First-principles data

AlGa$_{2}$N$_{3}$ in I-4m2, at 2.5 GPa | B3LYP | calculated E$_{g}$ (direct): 4.301 eV; vs measured: AlGa2N3 (alloy, P63mc): band gap = 4.09 eV (film, photoluminescence peak)
Zn$_{2}$Hg$_{2}$CdS$_{5}$ in Imm2, on the lattice of CdHg2Zn2Se5 | r2SCAN0 | calculated E$_{g}$ (direct): 1.957 eV
SrCaSn2O6 in Imm2 | HSEsol+SOC | calculated E$_{g}$ (direct): 3.720 eV
K3TaSeTe3 in R3m, +2.4% uniaxial strain along [1-100], other dimensions held | DFT (r2SCAN) | calculated E$_{g}$ (direct): 1.645 eV
Zn$_{2}$MgO$_{3}$ in I4/mmm, +2.25% biaxial strain in the (001) plane, other dimensions held | r2SCAN-L | calculated E$_{g}$ (direct): 2.584 eV; vs measured: Zn2MgO3 (alloy, P63mc): band gap = 3.99 eV (film, optical transmission)
WIn$_{6}$O$_{12}$ in R-3 | hybrid DFT (HSE06) | calculated E$_{g}$ (direct): 3.776 eV
Ge$_{2}$Zn$_{3}$O$_{5}$ in Cm | r2SCAN0 | calculated E$_{g}$ (direct): 4.404 eV
SrPdCl6 in R-3 | GW (G0W0 from HSE06) | calculated E$_{g}$ (direct): 3.890 eV